DFT results

formula	space group	system	experiment	method	remark	result
monoclinic PtLi₂Na₂O₄	Cm, no. 8	-	-	r²SCAN	-	ΔHf -1.4 eV atom⁻¹
rutile CrO2	P42/mnm	(100) surface, 6.6 Å film	-	GGA-PBEsol	-	vacuum work function 6.0 eV
cubic TlSr	Pm3̄m, no. 221	-	volume 32.58 Å³/atom (diffraction)	PET-OMat-S (machine-learned potential)	-	atomic volume 35 Å3/atom
L11 AgPd	-	-	-	SG4	-	DOS within ~0.4 eV of EF 0.515 states/eV per atom
monoclinic Pt₃S₂Se₂Te₂	C2/m, no. 12	Ptᵢ (q = 0), periodic cell with 27 atoms	-	TM	-	DOS within ~0.4 eV of EF 0.297 states/eV per atom
tetragonal CdKRbO₂	I4mm, no. 107	(100) slab, 8.0 Å thick	-	HSE	-	ionization potential (IP) 3.7 eV
rhombohedral GaTiO₃	R3c, no. 161	-	-	MACE-MPA-0 (machine-learned potential)	-	ΔHf -2.4 eV atom⁻¹
beta-MoB2	R-3m	-	-	BEEF-vdW	-	DOS within ~0.4 eV of EF 0.301 states/eV per atom
trigonal H₂CoO₂	P3̄m1, no. 164	-	-	DFT-LDA	-	net spin moment 0.6 μ_B/atom
monoclinic ordered Cs₀.₅K₀.₅O	C2/c, no. 15	V_{Cs} (q = 0), periodic cell with 32 atoms	-	DSH	-	net μ_spin per cell 1 μB
tetragonal Ni₃PtFe₂Mn₄	P4mm, no. 99	(110) slab, 6.0 Å thick	-	HSE	doubtful	vacuum work function 4.4 eV
tetragonal ordered Ta₀.₅Nb₀.₅W₃	P4/mmm, no. 123	Hf_{Ta}, site fraction 1/4	-	MACE-MPA-0 (machine-learned potential)	-	substitutional energy 0.6 eV
BaMg2N2O8	P-3	-	-	MACE-MPA-0+D3(BJ) (machine-learned potential)	-	elastic constant C44 13.26 GPa; highest Gamma-point phonon wavenumber of the calculated cell 955.5 cm^-1; Voigt-Reuss-Hill Poisson ratio ν_VRH 0.317; isotropic aggregate VP 5.240 km s⁻¹; vt (polycrystal) 2.714 km s⁻¹; θD^el 375.9 K
GeBi4Te7	P-3m1	Sb substituting for Bi (site 2 of 2), 1 in 12	-	OFR2	doubtful: it includes the strain energy of another functional's geometry	substitutional energy 0.3 eV
rhombohedral CoO₈Cl₂	R3̄, no. 148	2D form, 2-layer slab	-	rVV10	doubtful	conduction-band effective mass 6.67 m0
hexagonal CoRu₂Mo	P6̄m2, no. 187	(112̄0) slab, 5.4 Å thick	-	HSE	-	calculated bandgap 0.0 eV